Computed values

[DFT-r2SCAN] Zr4Os7Ge6 [Im-3m]: shear modulus = 135 GPa, Young's modulus = 338 GPa
[DFT-r2SCAN] La2SmInSbAs2 [P4/nmm] (remark: 4f levels left out): calculated band gap = 0.00 eV
[DFT-PBEsol] KBiS2 [C2/c]: net magnetic moment = 0.00 μB per atom
[DFT-r2SCAN] Fe2Ni3Al [Cmcm]: largest atomic moment = 2.91 μB, magnetisation = 1.21 T, size of the spin polarisation at Fermi level = 35 %, lead of parallel spins over the best other order = 36 meV per magnetic atom
[r2SCAN+rVV10] Ca3IrC4 [C2/m], no spin: volume = 16.0 Å³ per atom
[DFT-HSE06] ordered Ge0.125Si0.875 [I-42m]: formation energy = 0.01 eV per atom
[DFT-HSE06] RbTmHfSe4 [P-1] (remark: 4f levels left out): calculated band gap = 2.17 eV
[DFT-r2SCAN] Zn6Al10B [R-3m]: volume = 14.9 Å³ per atom
[HSEsol] Cu16Hg8Si7PoTe32 [Cm]: formation energy = -0.19 eV per atom
[DFT-r2SCAN] Mg7Ge9O24 [P2]: shear modulus = 60 GPa, Young's modulus = 152 GPa
[DFT-HSE06] SiO2 [I4/mmm]: calculated band gap = 7.50 eV [lab value: SiO2 (α-quartz, P3121): band gap = 8.9 eV]
[DFT-r2SCAN] (001)-oriented LaY2Ge2Te surface [Pmmn]: work function = 3.27 eV
[DFT-r2SCAN] RhBi3 [Pnma]: formation energy = -0.12 eV per atom
[r2SCAN+rVV10] Bi4Si3S12 [I-43d]: bulk modulus = 29 GPa
[r2SCAN+rVV10] Dy6H8O3Cl4 [P3m1]: density-of-states mass of the electrons = 4.44 mₑ, density-of-states mass of the holes = 0.54 mₑ, electrons' least distance to the next band, among the states near their edge = 1.15 eV, electron mass in the lightest direction = 1.94 mₑ, distance from the electrons' edge to the other spin's = 0.00 eV, electrons' distance to the next band at their edge = 1.15 eV
[DFT-HSE06] Ba2AlTaO6 [R-3m]: volume = 13.4 Å³ per atom
[r2SCAN+rVV10] Nb2O5 [C2/m]: volume = 13.0 Å³ per atom [lab value: volume = 14.64 Å³/atom (diffraction)]
[DFT-r2SCAN] (211)-oriented spinel CdCr2O4 surface [Fd-3m] (remark: may be polar): surface energy = 1.87 J/m²
[DFT-PBEsol] (110)-oriented Zr4ON3 surface [Pm-3m]: surface energy = 2.16 J/m²
[r2SCAN+rVV10] CdGaPS [R3m]: bulk modulus = 75 GPa
[DFT-r2SCAN] (001)-oriented Hf4SbN4Te surface [P2/m]: work function = 4.56 eV
[DFT-r2SCAN] Ti6Ru8Sb3 [P3m1]: shear modulus = 102 GPa, Young's modulus = 262 GPa
[DFT-r2SCAN] Ti16Ru15Sb [R3m], (0001) surface: surface energy = 2.63 J/m²
[DFT-r2SCAN] Er8Os5Cu3 [Pmm2] (remark: 4f moments left out): net magnetic moment = 0.00 μB per atom